When an atomically thin sheet of α-SnSe (1-layer-thick film) is calculated with LDA, the ionisation energy is 4.66 eV. Measurements on SnSe (orthorhombic (GeS-type, Pnma)) find an ionisation energy of 4.92 eV ((100) face, XPS secondary cut-off).
We ran HSEsol on a substitutional P impurity at the Se site (P_Se) (next to 3 Hf) in ZrHfS2Se2 [P3m1] (1-in-8 replacement) and found that its calculated largest gap near EF is 0.629 eV and its calculated electronic gap between occupied and empty levels is 0.000 eV.
We ran r2SCAN+rVV10 on the neutral S vacancy (Vac_S) (next to 3 Sc) in VScS2Se2 [P3m1] (24 atoms per supercell, pure elements as reference) (remark: doubtful: it includes the strain energy of another functional's geometry) and found that its energy of formation is 1.23 eV.
When Sn3Si2Ge3 [Cm] is calculated with PBE, the density of electronic states g(E) within roughly 0.4 eV on either side of the Fermi level is 0.180 states/eV per atom and the energy relative to the composition-weighted average of Sn3Ge5 and Sn3Si5 in their Cm forms is -1.673 meV per atom.